Compound; Space group; Case; Theory; Result; observed
C2F6Zn; P21/c, no. 14; at 2 GPa; HSE06+D3; V/N 12 Å3/atom; -
calcium lanthanum indium sulfide Ca2LaInS4; P2/m, no. 10; (001)-plane biaxial strain: -2.4%; SCAN+rVV10; "strain energy 7.830 meV/atom; average in-plane normal stress (+ tensile, − compressive) -1.989 GPa"; -
magnesium gallium oxide MgGa2O4; Pnma, no. 62; -; GW (G₀W₀@PBE); calculated bandgap 4.9 eV; -
α-GeSe; -; at 2 GPa; DFT-LDA; V/N 21 Å3/atom; GeSe (Pnma) at ambient pressure: volume = 22.91 Å³/atom (diffraction)